Crystal & Symmetry & measured & Method & Result \\
\hline
anti-bixbyite Mg$_3$P$_2$ & - & volume = 21.65 Å³/atom (diffraction) & r²SCAN & volume 21.7 Å³ per atom \\
Nd$_{18}$K$_2$Te$_{21}$ & C2/m & - & r2SCAN+rVV10 & density 6.42 g/cm³; energy above competing phases 19 meV/atom; states at Fermi level 0.46 per eV per atom \\
RuBaO$_4$ & P2$_1$/c & - & r²SCAN & shear modulus 18 GPa; Young's modulus 49 GPa \\
InGaSb2 & Pmc21 & Ga0.5In0.5Sb (alloy, F-43m): band gap = 0.34 eV & HSE06 & calculated band gap 0.43 eV \\